Q: What does HISS give for PbCu2O3 in Cmmm (on the lattice of CaCu2O3)?
A: The calculated electronic band gap is 0.0 eV.

Q: What does B1WC give for PbO in #38?
A: The calculated electronic band gap is 2.2 eV.
Measurements on PbO (α, P4/nmm) find a band gap of 1.96 eV (direct).

Task: estimate the hybrid DFT (HSE06) result for In4Sr3O9 in #155.
Answer: calculated electronic band gap 3.0 eV

Task: estimate the DFT (LDA) result for RbYS2 in R-3m.
Answer: calculated electronic band gap 2.0 eV
As measured, RbYS2 (R-3m) has a band gap of 4.04 eV (doped, band edge in photoluminescence excitation).

Task: estimate the TPSSh result for RbPtO6I in P312 (on the lattice of KPtO6I).
Answer: calculated electronic band gap 3.1 eV

Q: What does PBEsol+SOC give for Mn3TaZr2 in #123 (uniaxially strained by +1.6% along [001])?
A: The calculated electronic band gap is 0.0 eV.

Task: estimate the DSH result for ordered Li0.5Na0.5BiS2 in #10 (in the LiNaBi2Se4 lattice).
Answer: calculated electronic band gap 2.1 eV

Q: What does DFT (r2SCAN) give for Ag3Ir4 in #139?
A: The calculated electronic band gap is 0.0 eV.

Task: estimate the DD-RSH-CAM result for davemaoite (CaSiO3) in #221.
Answer: calculated electronic band gap 7.4 eV

Task: estimate the hybrid DFT (HSE06) result for Ge3Si4C3 in #8 (at 16 gigapascals).
Answer: calculated electronic band gap 0.0 eV

Task: estimate the hybrid DFT (HSE06) result for InAgSe2 in #166 (remark: doubtful).
Answer: calculated electronic band gap 0.3 eV
When InAgSe2 (I-42d) is measured, the band gap is 1.18 eV.

Q: What does GW (G0W0 from r2SCAN) give for BiO2 in #15 ((001)-plane biaxial strain: +1%)?
A: The calculated electronic band gap is 2.3 eV.
When unstrained BiO2 (C2/c) is measured, the band gap is 2.0 eV (powder).

Task: estimate the N12-SX result for In3MnSr in #221.
Answer: calculated electronic band gap 0.0 eV

Q: What does DFT-PBEsol give for BiLa in #123 (at 3 gigapascals)?
A: The calculated electronic band gap is 0.0 eV.
As measured, BiLa (NaCl type, Fm-3m) at ambient pressure has a band gap of 0 eV (a metal, no gap).

Q: What does HSE06@PBE give for Li2CN2 in I4/mmm (+1% biaxial strain in the (001) plane)?
A: The calculated electronic band gap is 4.8 eV.

Q: What does DD-PBE0 give for CaMgPH in R-3m (+2% biaxial strain in the (0001) plane, other dimensions held)?
A: The calculated electronic band gap is 2.1 eV.

Q: What does M06-SX give for MoCa3O6 in #12?
A: The calculated electronic band gap is 4.3 eV.

Task: estimate the r2SCAN+D3(BJ) result for TiPt2SSe5 in P3m1 (+1% biaxial strain in the (0001) plane).
Answer: calculated electronic band gap 0.0 eV

Q: What does EV93 give for Co6Zn2CdSi3 in Cmmm?
A: The calculated electronic band gap is 0.0 eV.

Task: estimate the HISS result for Ni7Mo in #187.
Answer: calculated electronic band gap 0.0 eV

Q: What does DFT (r2SCAN) give for BaCuZn3 in Pm-3m?
A: The calculated electronic band gap is 0.0 eV.

Q: What does hybrid DFT (HSE06) give for a sheet of Hf4ZrSe10 (+3% biaxial strain in its plane)?
A: The calculated electronic band gap is 1.7 eV.

Task: estimate the DFT-PBEsol result for ordered NaSn1.5Ge0.5Te3 in #12 (in the Ag2Sn3GeTe6 lattice).
Answer: calculated electronic band gap 0.0 eV

Task: estimate the PBEsol+DMFT result for Cu3Ni2 in #71.
Answer: calculated electronic band gap 0.0 eV